Calculated properties

Task: estimate the DFT-PBEsol result for ordered BiTe0.5Se0.5 (R-3m, #166).
Answer: lattice constant a 4.670 Å, lattice constant c 18.68 Å, density 8.817 g/cm³, mean distance to the nearest neighbour 3.074 Å and shortest distance between two atoms 3.032 Å

Q: What does DFT-PBEsol give for Ni2AuCuSn4 (P2/m, #10)?
A: The lattice constant a is 5.166 Å, the lattice constant b is 4.069 Å and the lattice constant c is 7.004 Å.

Q: What does DFT-PBE give for a C atom occupying a N lattice site (site 1 of 2) in Li4H3ZnN3 (Imm2, #44) (8.33% C)?
A: The lattice constant a is 3.641 Å, the lattice constant b is 10.56 Å, the lattice constant c is 4.782 Å, the mean distance from the doped site to its nearest neighbour is 1.111 Å and the change in volume per atom is 1.138 %.

Q: What does DFT-r2SCAN give for a Cl atom occupying a Se lattice site (next to 6 Pb) in Pb2SnSe3 (P-3m1, #164) (1 in 12)?
A: The lattice constant a is 4.340 Å, the lattice constant c is 10.63 Å, the mean distance from the doped site to its 6 nearest neighbours is 3.156 Å and the change in volume per atom is 0.403 %.

Q: What does DFT-r2SCAN give for a N atom occupying an O lattice site (site 3 of 4) in LaScSi2O7 (C2, #5) (7.14% N)?
A: The lattice constant a is 6.939 Å, the lattice constant b is 8.882 Å, the lattice constant c is 4.698 Å, the mean distance from the doped site to its nearest neighbour is 1.704 Å and the change in volume per atom is 1.423 %.

Q: What does DFT-PBEsol give for an O atom occupying a Ge lattice site (next to 3 Ge and 1 Si) in Si3Ge2Sn (P3m1, #156) (1 in 8)?
A: The lattice constant a is 4.031 Å, the lattice constant c is 9.882 Å, the mean distance from the doped site to its 4 nearest neighbours is 2.586 Å and the change in volume per atom is -0.285 %.

Task: estimate the DFT-PBEsol result for a Mn atom occupying a Fe lattice site (next to 8 Fe) in Fe9Co7 (Pm-3m, #221) (1 in 18).
Answer: lattice constant a 5.603 Å, mean distance from the doped site to its 8 nearest neighbours 2.432 Å and change in volume per atom 0.176 %

Task: estimate the DFT-PBE result for Lu2InAl2As (Amm2, #38).
Answer: lattice constant a 5.821 Å, lattice constant b 4.212 Å, lattice constant c 10.42 Å, density 7.716 g/cm³, mean distance to the nearest neighbour 2.870 Å and shortest distance between two atoms 2.822 Å

Q: What does DFT-PBEsol give for NbSiAs (P4/nmm)?
A: The lattice constant a is 3.475 Å, the lattice constant c is 7.877 Å, the density is 6.842 g/cm³, the mean distance to the nearest neighbour is 2.595 Å and the shortest distance between two atoms is 2.457 Å.
In experiments on NbSiAs (P4/nmm), a = 3.491, c = 7.899 Å (diffraction).

Q: What does DFT-PBEsol give for YAu4Ag (F-43m, #216)?
A: The lattice constant a is 7.693 Å.

Task: estimate the DFT-r2SCAN result for a S atom occupying a Se lattice site (site 3 of 3) in ordered CdSe0.5Te0.5 (P3m1, #156) (1 in 9).
Answer: lattice constant a 4.480 Å, lattice constant c 21.94 Å, mean distance from the doped site to its 4 nearest neighbours 2.604 Å and change in volume per atom -0.686 %

Q: What does PBE+D3(BJ) give for a P atom occupying a Te lattice site in Mo2S2SeTe (P3m1, #156) (1 in 4)?
A: The lattice constant a is 3.214 Å, the mean distance from the doped site to its 3 nearest neighbours is 2.445 Å and the change in volume per atom is -2.430 %.

Task: estimate the PBE+D3(BJ) result for Bi substituting for S in 3R-Ta2CS2 (R-3m) (1 in 14).
Answer: lattice constant a 3.257 Å, lattice constant c 26.01 Å, mean distance from the doped site to its 3 nearest neighbours 2.985 Å and change in volume per atom 3.290 %

Task: estimate the DFT-r2SCAN result for Ca2SiCO6 (R32).
Answer: lattice constant a 5.227 Å and lattice constant c 16.68 Å

Q: What does DFT-PBE give for LiMgH3 (R3c, #161)?
A: The lattice constant a is 4.957 Å, the lattice constant c is 13.32 Å, the density is 1.204 g/cm³, the mean distance to the nearest neighbour is 1.925 Å and the shortest distance between two atoms is 1.922 Å.

Q: What does DFT-r2SCAN give for ordered CaSn0.5Ge0.5 (Amm2, #38)?
A: The lattice constant a is 4.188 Å, the lattice constant b is 4.716 Å and the lattice constant c is 11.18 Å.

Task: estimate the DFT-r2SCAN result for TiTaMo2Si8 (C222, #21).
Answer: lattice constant a 8.349 Å, lattice constant b 8.539 Å and lattice constant c 4.667 Å

Q: What does DFT-PBEsol give for Ge substituting for As (next to 4 Ga) in Ga5AlP3As3 (P1) (1 in 9)?
A: The lattice constant a is 3.928 Å, the lattice constant b is 7.865 Å, the lattice constant c is 8.782 Å, the mean distance from the doped site to its 4 nearest neighbours is 2.401 Å and the change in volume per atom is 0.078 %.

Q: What does DFT-PBE give for a Ge atom occupying an As lattice site in KAs4O6Cl (P6/mmm, #191) (1 in 12)?
A: The lattice constant a is 5.360 Å, the lattice constant c is 9.227 Å, the mean distance from the doped site to its 3 nearest neighbours is 1.856 Å and the change in volume per atom is 0.891 %.

Q: What does DFT-r2SCAN give for an In atom occupying a Ge lattice site (site 9 of 9) in ordered Ge0.75Si0.25 (Cm, #8) (1 in 27)?
A: The lattice constant a is 14.80 Å, the lattice constant b is 3.954 Å, the lattice constant c is 9.499 Å, the mean distance from the doped site to its 4 nearest neighbours is 2.559 Å and the change in volume per atom is 1.602 %.

Q: What does DFT-PBE give for a S atom occupying a N lattice site in rock-salt ScN (12.5% S)?
A: The lattice constant a is 4.603 Å, the mean distance from the doped site to its 6 nearest neighbours is 2.411 Å and the change in volume per atom is 6.204 %.

Q: What does DFT-PBEsol give for NaBiTi2O6 (R3, #146)?
A: The lattice constant a is 5.449 Å, the lattice constant c is 13.56 Å, the density is 6.052 g/cm³, the mean distance to the nearest neighbour is 1.970 Å and the mean distance from Ti to its 3 nearest neighbours is 1.868 Å.
As measured, Na0.5Bi0.5TiO3 (alloy, rhombohedral perovskite, R3c) has a density of 6.01 g/cm³ (ceramic, X-ray density, powder XRD Rietveld).

Q: What does DFT-PBEsol give for a Sn atom occupying an Al lattice site (next to 8 Al, 2 W and 2 Zr) in ZrWAl6 (C2/m, #12) (under +1% of biaxial strain in the (001) plane ({101} on the underlying tetragonal axes), 8.33% Sn)?
A: The lattice constant a is 9.490 Å, the lattice constant b is 3.883 Å, the lattice constant c is 7.734 Å, the mean distance from the doped site to its 12 nearest neighbours is 2.912 Å and the change in volume per atom is 1.189 %.

Q: What does DFT-r2SCAN give for TiHfCN (R3m)?
A: The lattice constant a is 3.144 Å and the lattice constant c is 15.36 Å.